Calculated properties

[DFT-r2SCAN] Ta₃GeC₂ (P6₃/mmc, No. 194): volume = 13.1 A^3/atom
[r2SCAN+rVV10] Y6RuI10 (P-1): C44 = 13.4 GPa, C55 = 13.0 GPa, C66 = 12.9 GPa, C14 = 0.5 GPa, C15 = 0.2 GPa, C16 = -0.9 GPa
[DFT-r2SCAN] NbCoRhGa (F4̄3m, No. 216): Nb magnetic moment = 0.09 μ_B, Co magnetic moment = 1.68 μ_B, Rh magnetic moment = 0.28 μ_B
[r2SCAN+U] CrVMoO₇ (P1̄, No. 2): Neel temperature = 19 K, mean-field transition temperature T_MF = 39 K, paramagnetic Curie–Weiss temperature = 0.93 K, bandwidth of the spin-wave dispersion = 8.5 meV, spin-wave velocity v_sw (maximum) = 2.9 km s⁻¹; vs observed: Néel temperature = 26.5 K (for Cr, of the Cr moments, from the heat capacity, on a pressed pellet)